PET-OMat-S (machine-learned potential) predicts that Pt₆InAl (space group P4/mmm) has a formation energy of -0.53 eV/atom. HSE06+D3(BJ) predicts that ZrTi₂Se₆ (space group C2/m) (remark: doubtful: it includes the strain energy of another functional's geometry) has a formation energy of -1.33 eV/atom. r²SCAN predicts that TiOsFeAl (space group F4̄3m) has a formation energy of -0.49 eV/atom. PET-OMAD-S (machine-learned potential) gives Ta₂Sn₂S₆TeSe (space group Cm) a formation energy of -0.63 eV/atom. SevenNet-l3i5 (machine-learned potential) gives NaIn₃P₂Te₂ (space group P4̄m2) a formation energy of -0.41 eV/atom. OFR2 predicts that BiTe (space group F4̄3m) has a formation energy of 0.26 eV/atom. In the lab, BiTe (P-3m1) shows a formation enthalpy of -34 kJ/mol (298 K, EMF of concentration cells). PBEsol predicts that CaLiGa₃ (space group I4̄m2) has a formation energy of -0.44 eV/atom. LDA predicts that W3C2 (space group Cmcm) (remark: doubtful: it includes the strain energy of another functional's geometry) has a formation energy of 0.02 eV/atom. PET-OMat-S (machine-learned potential) predicts that Hf4Pt4AlInSb2 (space group I-4) has a formation energy of -0.95 eV/atom. r²SCAN predicts that NbTa₃B₄ (space group Pmm2) has a formation energy of -0.86 eV/atom. AM05 gives La₆Bi₃PTe₂ (space group C2/m) (remark: doubtful: it includes the strain energy of another functional's geometry) a formation energy of -1.29 eV/atom. SevenNet-0 (machine-learned potential) predicts that Sr₃Ta₂O₃S₄ (space group P6₃) has a formation energy of -2.16 eV/atom. HSE06 predicts that TaMoIr2Co4 (space group Amm2) (remark: doubtful: the cell isn't fully relaxed) has a formation energy of -0.26 eV/atom. N12 gives ZrMoVN₃ (space group Imm2) a formation energy of -0.67 eV/atom. PBEsol gives Cd₃S₂Te (space group P6₃mc) a formation energy of -0.50 eV/atom. PET-OMat-S (machine-learned potential) gives Ir₄NiCu (space group P3m1) a formation energy of 0.09 eV/atom. WC predicts that SnTe₂ (space group I4/mcm) (remark: doubtful: it includes the strain energy of another functional's geometry) has a formation energy of -0.12 eV/atom. PET-OMat-S (machine-learned potential) predicts that RuCoPtAl (space group F4̄3m) has a formation energy of -0.15 eV/atom. HSE06 predicts that MgBAsO₅ (space group P3₁21) has a formation energy of -2.02 eV/atom. PET-OMat-S (machine-learned potential) gives Cd2Zn2STe3 (space group R3m) a formation energy of -0.45 eV/atom. HSE06 predicts that TaCu₆Al₅ (space group Cmmm) (remark: doubtful: it includes the strain energy of another functional's geometry) has a formation energy of -0.12 eV/atom. r²SCAN predicts that Cd₄Sn₄S₂Te₅Se (space group P2/m) has a formation energy of -0.38 eV/atom. N12 predicts that Ag₉Cu (space group P4/m) (remark: doubtful: it includes the strain energy of another functional's geometry) has a formation energy of 0.03 eV/atom. MACE-MPA-0 (machine-learned potential) gives Ce₂O₂Cl₅ (space group Cmmm) a formation energy of -2.34 eV/atom. PBEsol gives Hf₆CuAuAl₄ (space group I4/mmm) a formation energy of -0.35 eV/atom. MACE-MPA-0 (machine-learned potential) predicts that Ni₂Se₃S (space group C2/m) (C2/m-type order, 29% pairs of dissimilar atoms) (remark: doubtful: it includes the strain energy of another functional's geometry) has a formation energy of -0.24 eV/atom. PBEsol predicts that RbLa₂TlSe₄ (space group P6̄m2) has a formation energy of -1.58 eV/atom. r²SCAN predicts that ReFe₂Si (space group Fm3̄m) has a formation energy of 0.10 eV/atom. MACE-MPA-0 (machine-learned potential) gives RhPt₄Ag₃ (space group P3m1) a formation energy of 0.07 eV/atom. r²SCAN+rVV10 predicts that Bi₂CF₂ (space group P3̄m1) has a formation energy of -0.68 eV/atom. LDA gives La₄Zn₄InSn₃ (space group Pm) (remark: doubtful: it includes the strain energy of another functional's geometry) a formation energy of -0.55 eV/atom. r²SCAN gives V₂WAl (space group P4₂/mmc) a formation energy of -0.15 eV/atom.